Q: What does SevenNet-0 (machine-learned potential) give for Ge6SnSSe6 (R3m, no. 160)?
A: The cell volume per atom is 25 Å³/atom.

Task: estimate the MACE-MPA-0 (machine-learned potential) result for NiAu2InBi (P3m1, no. 156).
Answer: cell volume per atom 23 Å³/atom

Task: estimate the LDA result for Co2AlPb2 (P-3m1, no. 164).
Answer: cell volume per atom 18 Å³/atom

Q: What does PET-OMat-S (machine-learned potential) give for Mn8Co10NiPd (I4/mmm, no. 139)?
A: The cell volume per atom is 12 Å³/atom.

Task: estimate the GGA-PBEsol result for hexagonal tungsten silicide (+1% uniaxial deformation along [0001]).
Answer: cell volume per atom 13 Å³/atom
In experiments on unstrained WSi2 (I4/mmm), the volume is 13.48 Å³/atom (diffraction).

Q: What does GGA-PBEsol give for Cr2TiW2N5 (P-6m2, no. 187) (P-6m2-type order, 10% pairs of dissimilar atoms)?
A: The cell volume per atom is 9 Å³/atom.

Task: estimate the GGA-PBEsol result for Ta4Pd (I4/m, no. 87) (at a pressure of 2.5 GPa).
Answer: cell volume per atom 17 Å³/atom

Task: estimate the PET-OMat-S (machine-learned potential) result for CoPt3Al12 (P4/mmm, no. 123).
Answer: cell volume per atom 15 Å³/atom

Q: What does r²SCAN give for Y8C2BiPb3 (Amm2)?
A: The cell volume per atom is 27 Å³/atom.

Q: What does GGA-PBEsol give for BeCd5S2Te4 (P3m1, no. 156)?
A: The cell volume per atom is 29 Å³/atom.

Task: estimate the PET-OMat-S (machine-learned potential) result for Ti2Nb3Ru5 (P4/mmm, no. 123).
Answer: cell volume per atom 15 Å³/atom

Q: What does r²SCAN give for Nb2Co2In (P4/mbm) (+3% uniaxial strain along [100])?
A: The cell volume per atom is 15 Å³/atom.

Task: estimate the r²SCAN result for Ag3AlGa2S6 (P31c).
Answer: cell volume per atom 19 Å³/atom

Task: estimate the r²SCAN+D3(BJ) result for GeTiSe3 (R-3, no. 148) (at a pressure of 4.5 GPa).
Answer: cell volume per atom 21 Å³/atom

Q: What does LDA give for KAgC2 (P4_2/mmc, no. 131)?
A: The cell volume per atom is 22 Å³/atom.

Task: estimate the SevenNet-l3i5 (machine-learned potential) result for Mg3Y3PtCu2 (P-62m) (at 2 GPa) (remark: doubtful: it relaxed to a cell whose proportions differ from the given one's by over 8%).
Answer: cell volume per atom 21 Å³/atom

Q: What does HSE06+D3(BJ) give for elemental antimony (Sb) (R-3m, no. 166)?
A: The cell volume per atom is 30 Å³/atom.
Experiment gives Sb (Pm-3m) a volume of 31.55 Å³/atom (diffraction).

Q: What does N12 give for Heusler LuNi2Sn?
A: The cell volume per atom is 16 Å³/atom.
Experiment gives it a volume of 15.97 Å³/atom (diffraction).

Q: What does GGA-PBEsol give for UPtSn (P-62m) (+1% uniaxial strain along [1-100])?
A: The cell volume per atom is 21 Å³/atom.
When unstrained UPtSn (F-43m) is measured, the volume is 24.14 Å³/atom (diffraction).

Task: estimate the PET-OMat-S (machine-learned potential) result for chalcopyrite AgTlTe2.
Answer: cell volume per atom 36 Å³/atom
Experiment gives AgTlTe2 (I-4m2) a volume of 29.23 Å³/atom (diffraction).

Q: What does LDA give for Ag2Se3 (Immm)?
A: The cell volume per atom is 22 Å³/atom.

Task: estimate the r²SCAN result for Fe6Mg2SnPb3 (Imm2, no. 44) (at a pressure of 9 GPa).
Answer: cell volume per atom 17 Å³/atom

Q: What does GGA-PBEsol give for Cu2SnSiP4 (Ama2, no. 40)?
A: The cell volume per atom is 19 Å³/atom.

Q: What does r²SCAN+rVV10 give for MnMo5 (Cmmm, no. 65) (remark: not the ground state)?
A: The cell volume per atom is 15 Å³/atom.